Simulation summary

Calculations on CsKYInCl₆ [R3, #146] with PBEsol yield a volume of 33 Å³/atom.
Calculations on Ag2CdGeSe2Te2 [Fmm2] with PBEsol yield a lowest optical phonon at the zone centre (negative if imaginary) of 22.10 cm⁻¹.
With HSE03, we obtain for CoPt5 [P-62m] (remark: doubtful: the run may have ended in a false, metastable or unconverged electronic or spin state) a density of states within about 0.2 eV of the Fermi level of 0.800 states/eV per atom, a spin polarisation near the Fermi level of -62.51 % and a largest spin moment on one atom of 2.526 μB.
With r2SCAN+rVV10, we obtain for β-hafnium nitride bromide a volume of 18 Å³/atom. Experimentally, HfNBr (Pmmn) has a volume of 21.12 Å³/atom (diffraction).
Calculations on Mg₂SnGeSe₆ [R3, #146] with SevenNet-l3i5 (machine-learned potential) yield a shear modulus (Hill average) of 14.62 GPa, a Young's modulus (Hill average) of 40.19 GPa, an elastic constant C11 of 83.53 GPa, an elastic constant C12 of 50.09 GPa, an elastic constant C13 of 35.94 GPa and an elastic constant C33 of 72.41 GPa.
With PBEsol, we obtain for Cs4ZnAsP [R3m] an energy of formation of -0.4 eV/atom.
Calculations on rock-salt CaTe [Fm-3m] with r²SCAN yield a bulk modulus of 40 GPa. When CaTe (Fm-3m) is measured, the bulk modulus is 41.8 GPa (rocksalt).
Calculations on Ta₃Ga [Pm3̄n, #223] with r²SCAN yield an energy of formation of -0.1 eV/atom.
Calculations on In₂GaAlSbAs₂P [Cm, #8] with r²SCAN yield a volume of 26 Å³/atom.
Calculations on hafnia (HfO₂) [Pca2₁, #29] with PBEsol yield a volume of 11 Å³/atom. When HfO2 (P21/c) is measured, the volume is 11.53 Å³/atom (diffraction).
Calculations on Ga₂AsBi [R3m, #160] (fixed Ga₂AsSb cell) with OFR2 yield a calculated band gap of 0.0 eV.
With r²SCAN, we obtain for TiTaGe [P4/nmm, #129] an energy of formation of -0.5 eV/atom.
Calculations on GaAl₂N₃ [I4̄m2, #119] (uniaxial strain ε = +2.4% along [100]) with PET-OMat-S (machine-learned potential) yield a mean lattice thermal conductivity at 300 K of 99.86 W/(m K), a lattice thermal conductivity across the c axis at 300 K of 116.6 W/(m K) and a mean lattice thermal conductivity at 300 K with a single isotope of each element of 103.9 W/(m K).
Calculations on SrYGa4 [F-43m] with PBEsol yield a calculated band gap of 0.0 eV.
Calculations on Ba₂Al₃GaO₈ [P1, #1] with r²SCAN yield a density of 4.354 g/cm³, a mean distance to the nearest neighbour of 1.896 Å, a lattice constant a of 5.208 Å, a lattice constant b of 5.262 Å, a lattice constant c of 8.832 Å and a mean distance from Al to its 4 nearest neighbours of 1.754 Å.
Calculations on Rb₂PdH₂ [I4/mmm, #139] with r²SCAN yield a mean electron mass of 0.36 m_e.
With optB88-vdW, we obtain for AgLaTe₂ [R3̄m, #166] a volume of 31 Å³/atom.
With r2SCAN+D3(BJ)-ATM, we obtain for BaScAgTeSe₂ [Cmc2₁, #36] a volume of 27 Å³/atom.
Calculations on CdNi₂Si₂ [I4/mmm, #139] with HSE06 yield a calculated band gap of 0.0 eV.
With r²SCAN, we obtain for W2PtRu [Amm2] a volume of 15 Å³/atom.
With SevenNet-l3i5 (machine-learned potential), we obtain for SnPbGeCSi₈ [P1, #1] a volume of 21 Å³/atom.
With WC, we obtain for NbPtAl₂ [P4/mmm, #123] a density of states within about 0.2 eV of the Fermi level of 0.442 states/eV per atom and a mean Fermi velocity of 4.405 10⁵ m/s.
Calculations on Cs₂Mg₂SbBi [P4mm, #99] with HSE06 yield a calculated smallest direct gap of 1.308 eV and a hole mass (harmonic mean over directions) of 0.477 m_e.
Calculations on Ta2W2Ru [I4/mmm] with LAK yield a volume of 17 Å³/atom.
Calculations on CoPtSi₄ [P4/mmm, #123] with HISS (remark: doubtful: the cell and its end members may not have kept one structure) yield an energy of mixing from CoSi2 and PtSi2 in the Fm-3m structure of -27.25 meV/atom.
Calculations on CaCdOTe [P6₃mc, #186] with HSE06 yield a mean electron mass of 0.23 m_e.
With r²SCAN, we obtain for CdZn₄S₂Te₃ [Cm, #8] a mean electronic relative permittivity of 7.008 and a long-wavelength refractive index (mean over directions) of 2.647.
With HSE06, we obtain for WFe₄ [Fmmm, #69] a density of states within about 0.4 eV of the Fermi level of 0.487 states/eV per atom, a spin polarisation near the Fermi level of -23.61 % and a largest spin moment on one atom of 3.068 μB.
Calculations on RuRh₂Pt [P4/mmm, #123] with LDA yield a density of states within about 0.2 eV of the Fermi level of 1.022 states/eV per atom and a mean Fermi velocity of 4.935 10⁵ m/s.
Calculations on Mg₄Sc₄CoNi [Cmmm, #65] with HSE06 yield a net moment of 0.2 μB/atom.
With r2SCAN+D3(BJ)-ATM, we obtain for SrAg2Ga [R-3m] a volume of 24 Å³/atom.
Calculations on WMoO4 [R3m] with evGW0@r2SCAN yield a calculated smallest direct gap of 2.228 eV.